AM05 gives WNbSi₂ (P4mm) a formation energy from the elements of -0.43 eV/atom.

rVV10 predicts that sulfur (S) (Cmcm) (remark: without LO-TO splitting) has a highest-frequency Γ mode without LO–TO splitting of 696 cm^-1. In the lab, S (Fddd) shows a highest zone-centre phonon of 476.8 cm⁻¹ (vibrational spectroscopy below 20 K).

PBEsol gives TiRuSi (Pnma) (remark: without LO-TO splitting) a highest-frequency Γ mode without LO–TO splitting of 439 cm^-1.

PBEsol predicts that Mg₂CuGaTe₄ (I4̄2m) (remark: without LO-TO splitting) has a highest-frequency Γ mode without LO–TO splitting of 275 cm^-1.

r2SCAN predicts that Mg₅Ni (P4/mmm) has an electron-phonon resistivity at 300 K of 5.9 μΩ-cm.

PET-OMat-S (machine-learned potential) predicts that RhCu₂Al₄ (Cmmm) has a lowest ω_opt(Γ) (< 0 if imaginary) of 96.75 cm^-1.

HSE06 gives TaNb₃BC₃ (Cm) (remark: doubtful: the cell and its end members may not have kept one structure) a TaNb₃B₄–TaNb₃C₄ mixing energy (Cm endmembers as reference) of 513.7 meV atom⁻¹.

mBEEF gives V₄GeSn₃ (P4̄3m) (remark: not the ground state) a near-Fermi-level density of states (DOS, window half-width ≈ 0.2 eV) of 1.344 states/eV per atom, a spin polarization ratio near the Fermi energy of -18.41 % and a largest on-site spin moment of 2.654 Bohr magnetons.

HSE12 gives zirconium monogermanide (ZrGe) (Cmcm) a lowest ω_opt(Γ) (< 0 if imaginary) of 107.1 cm^-1.

r2SCAN predicts that PtLi₂In (P4/mmm) has a formation energy from the elements of -0.54 eV/atom.

r2SCAN predicts that BaSiClF₅ (I4mm) has a formation energy from the elements of -3.43 eV/atom.

PBEsol gives NiZrF₆ (Fm3̄m) (under biaxial strain of +1.5% in the (001) plane) a largest on-site spin moment of 1.714 Bohr magnetons, a ΔE vs. the undeformed cell of 4.986 meV atom⁻¹ and a mean biaxial stress (tension positive) of 3.212 GPa.